Task: estimate the HSE06 hybrid DFT result for FeBiSbF8 [Cm].
Answer: crystal density 5.383 g/cc, mean nearest-neighbour distance 2.064 Å, average distance between Bi and its 8 nearest neighbours 2.452 Å and average distance between Sb and its 8 nearest neighbours 2.435 Å

Task: estimate the r2SCAN+rVV10 result for trigonal Hf2 S6 V1 [P-31m].
Answer: crystal density 5.307 g/cc, mean nearest-neighbour distance 2.441 Å, cell parameter a 6.115 Å, c-axis lattice parameter 5.801 Å and average distance between S and its 3 nearest neighbours 2.489 Å

Task: estimate the r2SCAN meta-GGA result for orthorhombic Al2 Ca2 O5 [Ima2].
Answer: crystal density 3.490 g/cc, mean nearest-neighbour distance 1.924 Å, cell parameter a 14.40 Å, lattice parameter b 5.410 Å, c-axis lattice parameter 5.233 Å and average distance between Al and its 4 nearest neighbours 1.827 Å
When it is measured, the density is 3480 kg/m³ (orthorhombic, prepared at 2500 MPa, X-ray density) and a = 14.469 Å (powder, Rietveld refinement, on the paper's own axes).

Q: What does r2SCAN meta-GGA give for monoclinic Ca1 Ir1 Mn1 O4 [P2/m]?
A: The crystal density is 6.788 g/cc, the mean nearest-neighbour distance is 2.045 Å, the cell parameter a is 5.145 Å, the lattice parameter b is 3.190 Å, the c-axis lattice parameter is 5.459 Å and the β angle of the conventional unit cell is 106.5 degrees.

Q: What does HSE06 hybrid DFT give for tetragonal Cs1 Cu1 O1 [I4/mmm]?
A: The crystal density is 4.701 g/cc, the mean nearest-neighbour distance is 2.232 Å, the cell parameter a is 9.836 Å, the c-axis lattice parameter is 6.206 Å and the average distance between Cu and its 2 nearest neighbours is 1.827 Å.

Q: What does r2SCAN meta-GGA give for orthorhombic Ge1 Si3 [Fmm2]?
A: The crystal density is 2.981 g/cc, the mean nearest-neighbour distance is 2.362 Å, the average distance between Si and its 4 nearest neighbours is 2.375 Å and the average distance between Ge and its 4 nearest neighbours is 2.405 Å.

Q: What does r2SCAN+D3(BJ) give for monoclinic Br4 I4 La1 Sc3 [Cm]?
A: The crystal density is 4.763 g/cc, the mean nearest-neighbour distance is 2.831 Å, the cell parameter a is 13.78 Å, the lattice parameter b is 8.001 Å, the c-axis lattice parameter is 9.708 Å and the β angle of the conventional unit cell is 134.2 degrees.

Task: estimate the HSE06 hybrid DFT result for rhombohedral Al6 As5 P1 [R3].
Answer: crystal density 3.500 g/cc, mean nearest-neighbour distance 2.422 Å, cell parameter a 6.893 Å, c-axis lattice parameter 19.63 Å and average distance between Al and its 4 nearest neighbours 2.443 Å

Q: What does r2SCAN meta-GGA give for Ir2AgPt3Ni2Al8 [Amm2]?
A: The crystal density is 10.65 g/cc, the mean nearest-neighbour distance is 2.542 Å, the cell parameter a is 5.883 Å, the lattice parameter b is 5.874 Å, the c-axis lattice parameter is 12.73 Å and the average distance between Pt and its 12 nearest neighbours is 2.729 Å.

Task: estimate the r2SCAN+rVV10 result for monoclinic S1 Se3 Si4 [C2].
Answer: crystal density 3.074 g/cc, mean nearest-neighbour distance 2.252 Å, cell parameter a 7.187 Å, lattice parameter b 12.43 Å, c-axis lattice parameter 4.668 Å and β angle of the conventional unit cell 98.92 degrees

Task: estimate the HSE06+D3 result for BiSb3S8 [Cm].
Answer: crystal density 4.751 g/cc, mean nearest-neighbour distance 2.334 Å, cell parameter a 15.35 Å, lattice parameter b 3.926 Å, c-axis lattice parameter 11.73 Å and β angle of the conventional unit cell 124.8 degrees

Task: estimate the DFT (PBEsol) result for hexagonal Pt1 S1 Sc6 Se1 [P-6].
Answer: crystal density 5.610 g/cc, mean nearest-neighbour distance 2.733 Å, cell parameter a 7.366 Å, c-axis lattice parameter 3.627 Å, average distance between Se and its 9 nearest neighbours 2.880 Å and average distance between S and its 9 nearest neighbours 2.803 Å

Q: What does HSE06+D3 give for TeSeO4 [Pmc21]?
A: The crystal density is 4.963 g/cc, the cell parameter a is 5.205 Å and the average distance between Te and its 3 nearest neighbours is 1.907 Å.
Experimentally, TeSeO4 (Cc) has a density of 4.927 g/cm³ (X-ray diffraction).

Q: What does r2SCAN meta-GGA give for monoclinic Cd1 Hg1 Se4 Tl4 [P2/m]?
A: The crystal density is 7.715 g/cc, the mean nearest-neighbour distance is 2.734 Å, the cell parameter a is 6.349 Å, the lattice parameter b is 4.204 Å, the c-axis lattice parameter is 11.66 Å and the β angle of the conventional unit cell is 90.70 degrees.

Task: estimate the r2SCAN meta-GGA result for rhombohedral Li3 S3 Se1 V1 [R3m].
Answer: crystal density 1.927 g/cc, mean nearest-neighbour distance 2.272 Å and average distance between Li and its 4 nearest neighbours 2.482 Å

Task: estimate the r2SCAN meta-GGA result for Zr7TaCo2Ni2 [Cmm2].
Answer: crystal density 8.196 g/cc, mean nearest-neighbour distance 2.668 Å, cell parameter a 5.295 Å, lattice parameter b 8.894 Å, c-axis lattice parameter 9.076 Å and average distance between Ta and its 15 nearest neighbours 3.090 Å

Q: What does r2SCAN meta-GGA give for orthorhombic Cu2 Se1 Si1 Te2 [Cmc2_1]?
A: The crystal density is 5.607 g/cc, the mean nearest-neighbour distance is 2.431 Å, the cell parameter a is 12.33 Å, the lattice parameter b is 7.023 Å, the c-axis lattice parameter is 6.694 Å and the average distance between Si and its 10 nearest neighbours is 3.362 Å.

Task: estimate the DFT (PBEsol) result for Na2Be5Zn3P6 [Cm].
Answer: crystal density 3.117 g/cc, mean nearest-neighbour distance 2.286 Å, cell parameter a 20.23 Å, lattice parameter b 3.804 Å, c-axis lattice parameter 6.585 Å and β angle of the conventional unit cell 96.03 degrees

Q: What does HSE06 hybrid DFT give for orthorhombic K1 Li1 Na1 Rb1 Te2 [Pmm2]?
A: The crystal density is 3.323 g/cc, the mean nearest-neighbour distance is 3.238 Å, the average distance between K and its 9 nearest neighbours is 3.709 Å and the average distance between Rb and its 9 nearest neighbours is 3.722 Å.

Q: What does r2SCAN meta-GGA give for monoclinic Cd2 F8 Si1 [C2/m]?
A: The crystal density is 4.879 g/cc, the mean nearest-neighbour distance is 1.897 Å, the cell parameter a is 9.116 Å, the lattice parameter b is 6.893 Å, the c-axis lattice parameter is 4.428 Å and the β angle of the conventional unit cell is 97.89 degrees.

Q: What does r2SCAN meta-GGA give for Cu12Al3Sn [P-6m2]?
A: The crystal density is 7.934 g/cc, the mean nearest-neighbour distance is 2.560 Å, the cell parameter a is 5.244 Å, the c-axis lattice parameter is 8.457 Å, the average distance between Sn and its 12 nearest neighbours is 2.650 Å and the average distance between Al and its 12 nearest neighbours is 2.607 Å.

Q: What does HSE06 hybrid DFT give for Ga4Ta3NbO16 [C2]?
A: The crystal density is 7.634 g/cc, the mean nearest-neighbour distance is 1.924 Å, the cell parameter a is 9.199 Å, the lattice parameter b is 11.16 Å, the c-axis lattice parameter is 6.742 Å and the β angle of the conventional unit cell is 132.6 degrees.

Task: estimate the DFT (PBEsol) result for orthorhombic S2 Se2 U1 Zr1 [Pmn2_1].
Answer: crystal density 7.811 g/cc, mean nearest-neighbour distance 2.724 Å, cell parameter a 3.923 Å, lattice parameter b 7.231 Å, c-axis lattice parameter 8.264 Å and average distance between U and its 9 nearest neighbours 2.869 Å

Task: estimate the r2SCAN meta-GGA result for HfTiV2O8 [Pm].
Answer: crystal density 3.721 g/cc, mean nearest-neighbour distance 1.818 Å, cell parameter a 5.978 Å, lattice parameter b 3.802 Å, c-axis lattice parameter 8.957 Å and β angle of the conventional unit cell 90.51 degrees